Simulation summary

[DFT (r2SCAN)] MgCd3SeTe3 (Pmm2), -1% uniaxial strain along [010]: lattice constant a = 4.505 Å, lattice constant b = 4.557 Å, lattice constant c = 12.82 Å, density = 5.195 g/cm³, mean distance to the nearest neighbour = 2.749 Å, shortest distance from Cd to its first shell of neighbours = 2.702 Å
[DFT (r2SCAN)] ordered AlP0.2As0.8 (R3m, rhombohedral): formation energy = -0.65 eV/atom
[hybrid DFT (HSE06)] Cs2PdH6 (Fm-3m), at 3 GPa: computed band gap = 4.18 eV
[GAM] HgGa4P4S (R3m, rhombohedral): mean electron effective mass = 0.13 m_e
[DFT (PBEsol)] Sn2SiC (P3m1), +1% uniaxial strain along [0001]: volume = 21.2 Å³/atom
[mBEEF] Fr5HBr4 (I4/m): formation energy = -1.66 eV/atom
[SevenNet-0+D3(BJ) (machine-learned potential)] GeAlSbSe (P3m1, trigonal): elastic constant C44 = 10.50 GPa, Poisson's ratio (Hill average) = 0.362
[DFT (PBEsol)] Ni5Ag (P4/mmm), on the lattice of Ni5Cu: density of states within about 0.2 eV of the Fermi level = 1.394 states/eV per atom, spin polarisation near the Fermi level = -73.00 %, largest spin moment on one atom = 0.654 μB
[MACE-MPA-0 (machine-learned potential)] Zr2PtNiGe2 (R3m, rhombohedral): bulk modulus = 161 GPa
[DFT (r2SCAN)] CdSnAsSb (R3m), +4.5% uniaxial strain along [0001]: lowest optical phonon at the zone centre (negative if imaginary) = 40.72 cm⁻¹
[DFT (LDA)] BaO2 (C2/m), on the lattice of SrO2: computed band gap = 1.56 eV
[r²SCAN+SOC] Hf5ZrAuSn (Pmm2, orthorhombic) (remark: doubtful: it includes the strain energy of another functional's geometry): energy of mixing from Zr6AuSn and Hf6AuSn in the Pm-3 structure = 1.902 meV/atom
[r²SCAN+rVV10] D022 VAl3 (I4/mmm): volume = 14.4 Å³/atom
[mBEEF] ZrV2N3 (P4/nmm, tetragonal): density of states within about 0.4 eV of the Fermi level = 0.660 states/eV per atom
[hybrid DFT (HSE06)] MgB2SeS3 (Cm, monoclinic): shortest distance from Mg to its first shell of neighbours = 2.551 Å, longest distance from Mg to its first shell of neighbours = 2.693 Å
[r²SCAN+D3(BJ)-ATM] 8H-carborundum, uniaxially strained by -3% along [1-100]: volume = 10.0 Å³/atom; vs measured: unstrained SiC (8-layer polytype, P63mc): volume = 10.34 Å³/atom (diffraction)